DFT results

Pb2Pd3Ga in R-3m
functional: DFT (PBE)
density ρ: 11.42 g/cm3
mean nearest-neighbour (NN) spacing: 2.767 Å
a-axis lattice constant: 5.735 Å
unit-cell parameter c: 12.31 Å
average of the 6 shortest interatomic distances from the Ga site: 2.636 Å

InGa5P3Sb3 in Cm, #8
functional: DFT (PBEsol)
density ρ: 5.118 g/cm3
mean nearest-neighbour (NN) spacing: 2.447 Å
a-axis lattice constant: 15.39 Å
b lattice parameter: 4.125 Å
unit-cell parameter c: 9.789 Å
cell angle beta (conventional cell): 105.7 degrees

In3BN4 in Pm
functional: DFT (PBEsol)
density ρ: 6.682 g/cm3
mean nearest-neighbour (NN) spacing: 1.857 Å
a-axis lattice constant: 5.328 Å
b lattice parameter: 3.330 Å
unit-cell parameter c: 5.761 Å
cell angle beta (conventional cell): 90.79 degrees

Zn3In2O6 in P3m1, #156
functional: PBE+D3(BJ)
density ρ: 6.077 g/cm3
mean nearest-neighbour (NN) spacing: 2.014 Å
a-axis lattice constant: 3.423 Å
unit-cell parameter c: 14.05 Å
average distance from the O site to its first coordination shell: 2.062 Å

Ga2NAs in F-43m
functional: DFT (PBEsol)
density ρ: 5.583 g/cm3
mean nearest-neighbour (NN) spacing: 2.114 Å
a-axis lattice constant: 10.28 Å
average of the 4 shortest interatomic distances from the N site: 2.091 Å

MgZnSc4Se8 in F-43m, -2% biaxial strain in the (001) plane
functional: DFT (PBEsol)
density ρ: 4.564 g/cm3
mean nearest-neighbour (NN) spacing: 2.533 Å
min. Zn–1NN distance: 2.454 Å
distance from zinc to the furthest atom in its first coordination sphere: 2.454 Å
ε⊥ (normal to the (001) plane): 2.500 %

PbSnCdSe3 in I4mm
functional: DFT (PBEsol)
density ρ: 7.210 g/cm3
mean nearest-neighbour (NN) spacing: 2.798 Å
a-axis lattice constant: 4.209 Å
unit-cell parameter c: 17.56 Å
average of the 6 shortest interatomic distances from the Se site: 2.961 Å

YInAlN3 in Imm2, #44
functional: DFT (PBE)
density ρ: 6.183 g/cm3
mean nearest-neighbour (NN) spacing: 2.192 Å
a-axis lattice constant: 3.213 Å
b lattice parameter: 4.725 Å
unit-cell parameter c: 9.648 Å
average of the 6 shortest interatomic distances from the In site: 2.351 Å

LuPtBi in P42/mmc, #131
functional: DFT (PBEsol)
density ρ: 12.99 g/cm3
mean nearest-neighbour (NN) spacing: 2.890 Å

Co2Ir2GeSi3 in Pm, #6
functional: DFT (PBEsol)
density ρ: 10.66 g/cm3
mean nearest-neighbour (NN) spacing: 2.322 Å
a-axis lattice constant: 5.504 Å
b lattice parameter: 3.017 Å
unit-cell parameter c: 6.182 Å
cell angle beta (conventional cell): 90.03 degrees

TaNb3 in Fm-3m, #225, (001) biaxial strain, ε = +1%
functional: DFT (PBEsol)
density ρ: 10.79 g/cm3
mean nearest-neighbour (NN) spacing: 2.843 Å
min. Nb–1NN distance: 2.843 Å
distance from niobium to the furthest atom in its first coordination sphere: 2.843 Å
ε⊥ (normal to the (001) plane): -1.084 %

Li2TaNbO6 in Pmm2
functional: DFT (PBEsol)
density ρ: 5.164 g/cm3
mean nearest-neighbour (NN) spacing: 1.934 Å
a-axis lattice constant: 3.913 Å
b lattice parameter: 7.826 Å
unit-cell parameter c: 4.029 Å
average of the 12 shortest interatomic distances from the Li site: 2.686 Å

Li4AgF5 in R-3m, #166
functional: DFT (PBE)
density ρ: 3.991 g/cm3
mean nearest-neighbour (NN) spacing: 2.087 Å
a-axis lattice constant: 2.928 Å
unit-cell parameter c: 38.77 Å
average of the 6 shortest interatomic distances from the F site: 2.138 Å

bcc Sr
functional: DFT (PBEsol)
density ρ: 2.854 g/cm3
mean nearest-neighbour (NN) spacing: 4.046 Å
a-axis lattice constant: 4.672 Å
average of the 8 shortest interatomic distances from the Sr site: 4.046 Å
experimental value: density = 2.52 g/cm³ (γ, bcc, high-temperature phase, actual measurement temperature unclear), a = 4.85 Å (γ, bcc, high-temperature phase, stable above 813 K)

MgCu2ZnO4 in P3m1, #156
functional: DFT (PBEsol)
density ρ: 5.053 g/cm3
mean nearest-neighbour (NN) spacing: 1.939 Å
a-axis lattice constant: 3.213 Å
unit-cell parameter c: 10.32 Å
average of the 4 shortest interatomic distances from the Cu site: 1.957 Å

CaHfFe4 in F-43m, #216
functional: DFT (PBEsol)
density ρ: 8.616 g/cm3
mean nearest-neighbour (NN) spacing: 2.606 Å
a-axis lattice constant: 6.984 Å
average of the 16 shortest interatomic distances from the Hf site: 2.927 Å

Ba2ZrHfO6 in P4/mmm, #123
functional: DFT (PBEsol)
density ρ: 7.318 g/cm3
mean nearest-neighbour (NN) spacing: 2.254 Å
a-axis lattice constant: 4.172 Å
unit-cell parameter c: 8.347 Å
average of the 6 shortest interatomic distances from the Hf site: 2.081 Å

Y2O2Se in I4/mmm
functional: DFT (PBEsol)
density ρ: 5.591 g/cm3
mean nearest-neighbour (NN) spacing: 2.414 Å
a-axis lattice constant: 3.789 Å
unit-cell parameter c: 11.95 Å
average of the 4 shortest interatomic distances from the Y site: 2.201 Å

Y2O3 in Pbcn, #60
functional: DFT (PBEsol)
density ρ: 5.423 g/cm3
mean nearest-neighbour (NN) spacing: 2.223 Å
a-axis lattice constant: 8.272 Å
b lattice parameter: 5.729 Å
unit-cell parameter c: 5.836 Å
average of the 6 shortest interatomic distances from the Y site: 2.282 Å
experimental value: Y2O3 (bcc, Ia-3): density = 5.03 g/cm³

CuS in P63mc, #186
functional: DFT (PBE)
density ρ: 4.466 g/cm3
mean nearest-neighbour (NN) spacing: 2.257 Å
a-axis lattice constant: 3.649 Å
unit-cell parameter c: 12.33 Å
average of the 4 shortest interatomic distances from the Cu site: 2.261 Å
experimental value: CuS (covellite, P63/mmc): density = 4.7 g/cm³

GaAlN2 in F-43m, #216
functional: DFT (PBEsol)
density ρ: 4.741 g/cm3
mean nearest-neighbour (NN) spacing: 1.908 Å
a-axis lattice constant: 8.875 Å

SrTiO3 in P4mm, #99
functional: DFT (PBE)
density ρ: 4.945 g/cm3
mean nearest-neighbour (NN) spacing: 2.080 Å
a-axis lattice constant: 3.935 Å
unit-cell parameter c: 3.980 Å
average of the 12 shortest interatomic distances from the Sr site: 2.794 Å
experimental value: SrTiO3 (Pm-3m): density = 5.117 g/cm³ (single crystal)

anatase-type SnO2 in I41/amd, #141
functional: DFT-LDA
density ρ: 6.194 g/cm3
mean nearest-neighbour (NN) spacing: 2.047 Å
a-axis lattice constant: 3.979 Å
unit-cell parameter c: 10.21 Å
average of the 6 shortest interatomic distances from the Sn site: 2.055 Å
experimental value: SnO2 (P42/mnm): density = 7 g/cm³ (288 to 298 K)

Ca2GaSbO6 in P4/mmm, #123
functional: DFT (PBE)
density ρ: 4.971 g/cm3
mean nearest-neighbour (NN) spacing: 2.082 Å
a-axis lattice constant: 3.922 Å
unit-cell parameter c: 7.985 Å
average of the 12 shortest interatomic distances from the Ca site: 2.805 Å

Bi2FeAlO6 in Fm-3m, #225
functional: DFT (PBE)
density ρ: 9.012 g/cm3
mean nearest-neighbour (NN) spacing: 2.055 Å
a-axis lattice constant: 7.605 Å
average of the 12 shortest interatomic distances from the Bi site: 2.689 Å

V3Fe3Ga2C2 in P-4m2, #115
functional: DFT (PBE)
density ρ: 6.849 g/cm3
mean nearest-neighbour (NN) spacing: 2.087 Å
a-axis lattice constant: 3.889 Å
unit-cell parameter c: 7.754 Å
average of the 2 shortest interatomic distances from the V site: 1.957 Å

SnSiO4 in P21/c, #14
functional: DFT (PBEsol)
density ρ: 5.923 g/cm3
mean nearest-neighbour (NN) spacing: 1.822 Å
a-axis lattice constant: 5.278 Å
b lattice parameter: 4.551 Å
unit-cell parameter c: 5.288 Å
cell angle beta (conventional cell): 111.5 degrees

W3TaSe3Te5 in Pm, #6
functional: r²SCAN+D3(BJ)
density ρ: 9.210 g/cm3
mean nearest-neighbour (NN) spacing: 2.640 Å
a-axis lattice constant: 6.258 Å
b lattice parameter: 3.409 Å
unit-cell parameter c: 13.62 Å
cell angle beta (conventional cell): 94.24 degrees

rutile MgF2
functional: DFT (PBEsol)
density ρ: 3.142 g/cm3
mean nearest-neighbour (NN) spacing: 1.989 Å
a-axis lattice constant: 4.637 Å
unit-cell parameter c: 3.063 Å
average of the 6 shortest interatomic distances from the Mg site: 1.998 Å
experimental value: density = 3.18 g/cm³ (Irtran-1), a = 4.64, c = 3.06 Å (rutile)

cubic perovskite CsCdF3 in Pm-3m
functional: DFT (PBEsol)
density ρ: 5.632 g/cm3
mean nearest-neighbour (NN) spacing: 2.418 Å
a-axis lattice constant: 4.467 Å
average of the 6 shortest interatomic distances from the Cd site: 2.233 Å
experimental value: density = 5.639 g/cm³ (perovskite (cubic), 298 K, X-ray), a = 4.467 Å (cubic perovskite, 300 K, synchrotron powder x-ray diffraction)

BaSrTa2O6 in P4/mmm, #123
functional: DFT (PBE)
density ρ: 8.243 g/cm3
mean nearest-neighbour (NN) spacing: 2.209 Å
a-axis lattice constant: 4.098 Å
unit-cell parameter c: 8.192 Å
average of the 6 shortest interatomic distances from the Ta site: 2.049 Å

Mg4SSeTe2 in Pm, #6
functional: DFT (PBEsol)
density ρ: 3.385 g/cm3
mean nearest-neighbour (NN) spacing: 2.567 Å